Computed values

compound & symmetry & system & theory & remark & result & experiment \\
\hline
Hg1 Se2 Te2 Zn3 & Pmm2 & (001) plane strained biaxially by +1%, remaining dimensions unchanged & Stillinger-Weber (force field) & - & strain energy per atom 2.227 meV atom⁻¹; ⟨σ$_{∥}$⟩ (tension positive) 1.298 GPa & - \\
Fe4 Ni1 & C2/m & - & PET-OMat-S (machine-learned potential) & - & wavenumber of the lowest-lying optical phonon at the Brillouin zone centre (negative if imaginary) 81.66 cm-1 & - \\
Ga2 In1 O6 Sc1 & R3 & - & HSEsol & - & calculated lowest direct bandgap 4.588 eV & - \\
Ga1 In4 P3 Sb2 & R3m & - & DFT (PBEsol) & - & lattice parameter along the a axis 4.269 angstrom; c lattice constant 52.90 angstrom; crystal density 5.163 g/cc; average nearest-neighbor distance ⟨d$_{NN}$⟩ 2.576 angstrom & - \\
O4 Si1 Zr1 & I-4m2 & - & DFT (PBEsol) & - & calculated bandgap energy 3.3 eV & O4 Si1 Zr1 (I41/amd): band gap = 7.1 eV (estimate from synchrotron-excited luminescence spectra) \\
In1 N4 Sc3 & Cmmm & - & DFT (PBE) & - & calculated bandgap energy 0.8 eV & - \\
ZrPtS4 & P2/m & +1.5% uniaxial strain along [010] & HSE03 & doubtful: it includes the strain energy of another functional's geometry & strain energy per atom 1.301 meV atom⁻¹ & - \\
Mo1 Se4 Ti1 & P-6m2 & -1.5% [0001] uniaxial strain & PBE+D3(BJ) & - & density of states within about 0.2 eV of the Fermi energy 0.236 states/eV per atom; strain energy per atom 0.884 meV atom⁻¹; uniaxial tensile stress (negative in compression) -0.958 GPa & - \\
Ag1 As1 Ca1 & P6$_{3}$/mmc & - & DFT (PBEsol) & - & wavenumber of the lowest-lying optical phonon at the Brillouin zone centre (negative if imaginary) -45.07 cm-1 & - \\
Se1 Te3 W2 & P-3m1 & - & DFT-LDA & - & m$_{h}$* (harmonic average over directions) 0.562 m_e & - \\
Ga2 In1 P3 & Imm2 & 4 GPa & DFT (PBEsol) & - & wavenumber of the lowest-lying optical phonon at the Brillouin zone centre (negative if imaginary) 70.12 cm-1; mean electronic dielectric constant ε$_{∞}$ 10.55; directionally averaged long-wavelength refractive index 3.248 & - \\
Ca2 O6 Ti1 Zr1 & I4/m & - & DFT (PBE) & doubtful & electron effective mass m* 0.96 m_e & - \\
Cr2 Mo1 N3 & P-62m & P-62m chemical order, 50% hetero-pairs & DFT (PBEsol) & - & calculated bandgap energy 0.0 eV & - \\
Nb1 S4 V1 & P2$_{1}$/c & - & r2SCAN meta-GGA & - & density of states within about 0.4 eV of the Fermi energy 0.431 states/eV per atom; DOS spin polarization near E$_{F}$ 77.32 %; maximum local spin moment 1.602 Bohr magnetons & - \\
antimony trisulfide & - & 2D slab, uniaxial strain ε$_{yy}$ = -2%, y in-plane and ⊥ shortest lattice vector & DFT (PBEsol) & doubtful: the k-points may have missed a band edge, or a crossing of bands & m$_{h}$* (harmonic average over directions) 0.874 m_e & - \\
alpha-titanium aluminum carbide 312 & - & (0001) plane strained biaxially by -1% & r2SCAN meta-GGA & - & perpendicular strain ε$_{⊥}$ along the (0001) normal 0.446 % & - \\